Computed values

Q: What does PBE+U give for KNa2MnO3 (space group Pnma)?
A: The heat of formation is -1.74 eV/atom.

Task: estimate the PET-OMAD-S (machine-learned potential) result for monoclinic Sn₄Cd₃PbSe₂Te₆ (space group Pm, #6).
Answer: lowest ω_opt(Γ) (< 0 if imaginary) 29.68 cm-1

Task: estimate the mBJ result for rhombohedral KYbO₂ (space group R3̄m, #166) (in the unit cell of RbYbO₂).
Answer: CBM effective mass 0.51 m_e

Q: What does r2SCAN meta-GGA give for a nanosheet of VOCl?
A: The a is 3.328 Å, the unit cell dimension b is 3.761 Å, the average distance from each atom to its closest neighbor is 2.103 Å and the vertical distance between the top and bottom atoms is 5.234 Å.

Q: What does revTPSS give for tetragonal In₂GaPBi₂ (space group I4̄m2, #119) (in the unit cell of In₂GaPSb₂)?
A: The calculated band gap Eg is 0.00 eV.

Q: What does DFT (PBEsol) give for tetragonal SrLaAu₄Sn₄ (space group P4mm, #99) (remark: doubtful: the k-mesh, or the interpolation on it, may be too coarse)?
A: The density of states within about 0.2 eV of the Fermi energy is 0.381 states/eV per atom.

Q: What does MS-PBEl give for tetragonal Hf₂CrZn (space group P4/mmm, #123) (in the unit cell of Ti₂CrZn)?
A: The density of states within about 0.2 eV of the Fermi energy is 0.883 states/eV per atom and the average Fermi velocity is 3.471 10⁵ m/s.

Task: estimate the r²SCAN+D3(BJ) result for TaW3S7Te (space group P3m1) (+1.5% uniaxial strain along [11-20]).
Answer: average strain perpendicular to the loading direction -0.286 %

Q: What does DFT (PBEsol) give for trigonal SrMgAg₂In₂ (space group P3̄m1, #164) ((0001) biaxial strain, ε = +1%)?
A: The density of states within about 0.2 eV of the Fermi energy is 0.437 states/eV per atom and the half-trace of the in-plane stress tensor (compression negative) is 1.311 GPa.

Task: estimate the DFT (PBEsol) result for ferberite (FeWO4) (space group P2/c) (+1.5% biaxial strain in the (001) plane).
Answer: atomic volume 11.0 Å³/atom
Experimentally, unstrained FeWO4 (P2/c) has a volume of 11.13 Å³/atom (diffraction).

Task: estimate the r2SCAN meta-GGA result for VFe6Ir (space group P4/mmm) (remark: doubtful).
Answer: density of states within about 0.2 eV of the Fermi energy 0.426 states/eV per atom, spin polarization near EF -4.23 % and highest spin magnetic moment among all atomic sites 2.809 Bohr magnetons

Q: What does r²SCAN+SOC give for Cd7Al (space group Fm-3m) (remark: doubtful)?
A: The density of states within about 0.2 eV of the Fermi energy is 0.321 states/eV per atom.